Calculated properties

When body-centered cubic strontium (ε_biax = -1.5% in the (111) plane) is calculated with DFT-LDA, the average volume per atom is 46.4 Å³ per atom. Measurements on unstrained Sr (Fm-3m) find a volume of 56.32 Å³/atom (diffraction).
When InPd₃ in Pm-3m, No. 221 (ε_biax = +3.6% in the (110) plane) is calculated with DFT-LDA, the average volume per atom is 15.8 Å³ per atom.
We ran DFT (PBEsol) on Cu₃ZrS₄ in P-43m, No. 215 (ε_biax = -1.5% in the (001) plane) and found that its average volume per atom is 19.8 Å³ per atom.
When Cs2TlScCl6 in P4/mmm is calculated with r2SCAN meta-GGA, the average volume per atom is 33.6 Å³ per atom.
When HfMg₂SbO₆ in R3, No. 146 is calculated with rMS-RPBEl, the average volume per atom is 11.9 Å³ per atom.
When CuH4WNTe4 in I-4 is calculated with r2SCAN+D3(BJ), the average volume per atom is 20.6 Å³ per atom.
When Au₅Ta₃ in P4/mmm, No. 123 is calculated with DFT (PBEsol), the average volume per atom is 17.1 Å³ per atom.
When RhC₆N₆H₃ in P-31m, No. 162 (ε_biax = +1.2% in the (0001) plane) is calculated with rVV10 (remark: doubtful: it relaxed to a cell whose proportions differ from the given one's by over 8%), the average volume per atom is 13.8 Å³ per atom.
When FePtPd3Cu3 in Pmm2 is calculated with DFT (PBEsol), the average volume per atom is 13.2 Å³ per atom.
We ran r2SCAN+rVV10 on CoTaSe₅ in Cmcm, No. 63 and found that its average volume per atom is 20.8 Å³ per atom.
We ran DFT-LDA on elemental chlorine in Pbca, No. 61 (remark: doubtful: it relaxed to a cell whose proportions differ from the given one's by over 8%) and found that its average volume per atom is 21.2 Å³ per atom. In the lab, Cl (Cmce) shows a volume of 28.86 Å³/atom (113 K, diffraction).
We ran PET-MAD-S 1.6 (machine-learned potential) on Ti2GeN in R-3m and found that its average volume per atom is 12.9 Å³ per atom.